{"compound": "Ta2NiSi2", "space_group": "Immm", "system": "compare: mixture", "method": "LDA", "computed band gap in LDA [eV]": 0.00}
{"compound": "rubidium copper iodide (RbCu2I3)", "space_group": "Cmcm", "method": "r²SCAN", "volume [Å³/atom]": 34.7}
{"compound": "barium rhodium hydride (Ba2RhH5)", "space_group": "I4mm", "method": "G0W0 with spin-orbit coupling", "computed band gap [eV]": 0.88}
{"compound": "silver metaphosphate (AgPO3)", "space_group": "P4_122", "method": "PBE", "density [g/cm³]": 2.41, "cohesive energy [eV/atom]": 4.59}
{"compound": "Sm-Ag-In compound SmAg4In", "space_group": "F-43m", "method": "r²SCAN", "volume [Å³/atom]": 20.3}
{"compound": "zinc beryllium oxide (ZnBe4O5)", "space_group": "I-4", "method": "r²SCAN", "density [g/cm³]": 3.93, "energy above competing phases [meV/atom]": 58, "cohesive energy [eV/atom]": 5.74}
{"compound": "Ga2HfS4", "space_group": "P3m1", "method": "r2SCAN+rVV10", "volume [Å³/atom]": 22.1}
{"compound": "lithium vanadium molybdenum oxide (LiVMoO6)", "space_group": "Cm", "method": "r2SCAN+rVV10", "magnetic moment [μB/atom]": 0.00}
{"compound": "LiMgSbO4", "space_group": "C2/m", "method": "r²SCAN", "volume [Å³/atom]": 11.1}
{"compound": "Na-Cd-Pb compound NaCdPb", "space_group": "P-62m", "method": "r²SCAN", "density [g/cm³]": 7.25, "energy above competing phases [meV/atom]": 14, "cohesive energy [eV/atom]": 1.83, "states at Fermi level [per eV per atom]": 0.23}
{"compound": "cesium rubidium selenide (Cs4Rb2Se3)", "space_group": "P4_2/mnm", "method": "PBE", "formation energy [eV/atom]": -0.99}
{"compound": "Cu2Sb-type MnFeAs", "method": "r2SCAN+rVV10", "volume [Å³/atom]": 14.4, "lab value": "volume = 14.00 Å³/atom (diffraction)"}
{"compound": "Cs5I4Br", "space_group": "P4/m", "method": "r2SCAN+rVV10", "magnetic moment [μB/atom]": 0.00}
{"compound": "strontium osmium vanadium oxide (Sr2OsVO6)", "space_group": "C2/m", "method": "r2SCAN+U", "formation energy [eV/atom]": -2.54}
{"compound": "Sc-Zn-Ga compound ScZnGa", "space_group": "Pnma", "method": "r²SCAN", "density [g/cm³]": 5.76, "energy above competing phases [meV/atom]": 37, "cohesive energy [eV/atom]": 3.36, "states at Fermi level [per eV per atom]": 0.41}
{"compound": "chromium copper hydride (Cr2CuH2)", "space_group": "I4/mmm", "method": "PBEsol", "density [g/cm³]": 7.13, "states at Fermi level [per eV per atom]": 0.53}
{"compound": "sodium manganese oxide (Na2MnO3)", "space_group": "C2/m", "system": "transition: Néel", "method": "r2SCAN fit to orders", "Curie-Weiss temperature by the fit to orders [K]": -91}
{"compound": "sodium arsenide (NaAs)", "space_group": "P2_12_12_1", "method": "r²SCAN", "volume [Å³/atom]": 24.1}
{"compound": "cesium lithium mercury bromide (CsLiHg2Br6)", "space_group": "P3_2", "method": "r2SCAN+rVV10", "volume [Å³/atom]": 32.3}
{"compound": "calcium mercury oxide (Ca4HgO5)", "space_group": "C2", "method": "r²SCAN", "volume [Å³/atom]": 14.4}
{"compound": "K2BaGeS4", "space_group": "Cc", "method": "PBE", "formation energy [eV/atom]": -1.22}
{"compound": "V-Al compound V4Al", "space_group": "I4/mmm", "system": "no spin", "method": "r²SCAN", "bulk modulus [GPa]": 173}
{"compound": "copper scandium sulfide (CuScS2)", "space_group": "P3m1", "method": "r2SCAN+rVV10", "volume [Å³/atom]": 17.9, "lab value": "volume = 18.40 Å³/atom (diffraction)"}
{"compound": "Sm-Fe-Al compound SmFeAl", "space_group": "Amm2", "method": "r²SCAN", "density [g/cm³]": 6.67, "energy above competing phases [meV/atom]": 71, "states at Fermi level [per eV per atom]": 0.51}